VCeO4 (I41/amd)
functional: optB86b-vdW
a-axis lattice constant: 7.308 Å
unit-cell parameter c: 6.452 Å
measured: a = 7.402, c = 6.498 Å (zircon, 300 K, neutron powder diffraction)

otavite (CdCO3)
functional: PET-MAD (a learned potential that was trained on r2SCAN), at its own relaxed structure and not DFT's
formation energy per atom: -1.5 eV per atom
measured: formation enthalpy -747 kJ/mol (G0_1, 298 K)

fluorite ThO2, on the r2SCAN structure
functional: G₀W₀@PBE
theoretical Eg^dir: 7.08 eV
measured: band gap 5.4 eV (fluorite (cubic), single crystal, spectroscopic ellipsometry)

CsCl-type AlPd
functional: SCAN
formation energy per atom: -1.0 eV per atom
measured: AlPd (phase not stated): formation enthalpy -0.95 eV/atom

Tl2CdSnSe4 (I-42m)
functional: GGA-PBE
mean atomic volume: 30 Å3/atom

stibnite (Sb2S3)
functional: vdW-DF-cx
bulk modulus B: 33 GPa
measured: bulk modulus 27.2 GPa (300 K, synchrotron powder XRD)

ZnTe (F-43m)
functional: r2SCAN0
theoretical Eg^dir: 3.21 eV
measured: band gap 2.25 eV (sphalerite, at Γ)

Tl2O (R-3m)
functional: r²SCAN
mean atomic volume: 24 Å3/atom
measured: volume 22.51 Å³/atom (diffraction)

CeOs4P12 (Im-3)
functional: LDA
formation energy per atom: -0.7 eV per atom

chalcopyrite GaAgS2
functional: RPBE
theoretical Eg^dir: 0.97 eV
measured: band gap 2.73 eV (direct)

Ba4B11O20F (Cmc21)
functional: revPBE+D3
a-axis lattice constant: 18.986 Å
b-axis length: 10.771 Å
unit-cell parameter c: 8.682 Å
measured: a = 18.811, b = 10.715, c = 8.603 Å (296 K, diffraction, on the paper's own axes)

1T-CrTe2
functional: SCAN
longitudinal sound speed: 2.79 km/s
transverse acoustic velocity: 1.42 km/s
θ_Debye: 153 K